Crystal & Symmetry & Method & Remark & Volume [Å³/atom] & experiment \\
\hline
tetragonal PbCl$_{2}$F & I4/mmm, no. 139 & DFT-LDA & - & 30.7 & - \\
Cd8S5SeTe2 & Pmm2 & r²SCAN & - & 28.2 & - \\
monoclinic SnPd$_{6}$Sr$_{2}$ & C2/m, no. 12 & SG4 & - & 19.6 & - \\
tetragonal IrNb$_{2}$Si$_{2}$ & P4/mbm, no. 127 & r2SCAN+SOC & - & 15.1 & - \\
monoclinic Cu$_{2}$C$_{2}$N$_{2}$SeS & Pm, no. 6 & PET-OMat-S (machine-learned potential) & - & 18.8 & - \\
triclinic ordered Sr$_{0.7}$Ca$_{0.3}$ & P$\bar{1}$, no. 2 & r²SCAN & - & 52.3 & - \\
Zn2Si2AsP3 & C2 & PET-OMAD-S (machine-learned potential) & - & 19.3 & - \\
orthorhombic AgRbCsP & Ama2, no. 40 & r²SCAN & - & 33.4 & - \\
monoclinic In$_{3}$AlCu$_{2}$Au$_{2}$Te$_{8}$ & C2, no. 5 & PET-OMat-S (machine-learned potential) & - & 31.9 & - \\
monoclinic ordered InP$_{0.5}$Sb$_{0.5}$ & P2$_{1}$/m, no. 11 & GGA-PBEsol & - & 23.5 & - \\
NaScAs2O7 & C2 & r²SCAN & - & 13.1 & - \\
tetragonal SnScBa$_{2}$O$_{6}$ & P4/mmm, no. 123 & r²SCAN & - & 14.4 & - \\
NaCl-type HgS & - & MACE-MPA-0 (machine-learned potential) & - & 21.9 & HgS (F-43m): volume = 25.05 Å³/atom (diffraction) \\
tetragonal GaMnSi & I4/mmm, no. 139 & r2SCAN+rVV10 & - & 13.1 & - \\
cubic PbSr$_{3}$O$_{5}$ & P$\bar{4}$3m, no. 215 & GGA-PBEsol & - & 18.3 & - \\
cubic ZrRb$_{2}$Br$_{6}$ & Fm$\bar{3}$m, no. 225 & HSE & - & 36.1 & - \\
HfZrVS6 & R3 & rVV10 & - & 21.2 & - \\
monoclinic CdPb$_{3}$SeTe$_{3}$ & Cm, no. 8 & HSE & - & 32.1 & - \\
rhombohedral Sn$_{3}$P$_{4}$ & R$\bar{3}$m, no. 166 & r2SCAN+D3(BJ)-ATM & - & 23.9 & - \\
rhombohedral Mn$_{2}$YSi & R3m, no. 160 & GGA-PBEsol & - & 16.2 & - \\
tetragonal Sn$_{3}$GaOs$_{8}$W$_{4}$ & I4/mmm, no. 139 & GGA-PBEsol & - & 15.4 & - \\
tetragonal InAlPt$_{2}$Ta$_{2}$ & P$\bar{4}$m2, no. 115 & GGA-PBEsol & - & 18.9 & - \\
monoclinic AlGaTe$_{3}$ & Cc, no. 9 & r²SCAN & - & 32.3 & - \\
monoclinic ordered Hf$_{0.5}$Ti$_{0.5}$Si & C2, no. 5 & r²SCAN & - & 15.9 & - \\
AgF3 & Pnma & PET-MAD-S 1.6 (machine-learned potential) & - & 15.5 & - \\
monoclinic Al$_{2}$ZnY$_{8}$ & C2/m, no. 12 & SevenNet-l3i5 (machine-learned potential) & doubtful: it relaxed to a cell whose proportions differ from the given one's by over 8% & 27.5 & - \\
tetragonal Fe$_{2}$GdB$_{2}$ & I4/mmm, no. 139 & GGA-PBEsol & - & 12.1 & - \\
rhombohedral GaZnNi$_{2}$Sc$_{4}$ & R$\bar{3}$m, no. 166 & PET-OMat-S (machine-learned potential) & - & 17.4 & - \\
Sc3Se & I-4 & r²SCAN & - & 21.2 & - \\
monoclinic InSb$_{3}$S$_{2}$Te$_{4}$ & Pm, no. 6 & HSE06+D3 & doubtful: the cells may differ in a second way, such as a distortion that only some of them made, so their differences needn't come from the stated change & 30.2 & - \\
tetragonal MnSc$_{2}$Ge$_{2}$ & P4/mbm, no. 127 & GGA-PBEsol & not the ground state & 17.0 & - \\
orthorhombic Zn$_{2}$Ti$_{2}$InSc$_{3}$N$_{2}$ & Fmmm, no. 69 & GGA-PBEsol & - & 15.7 & - \\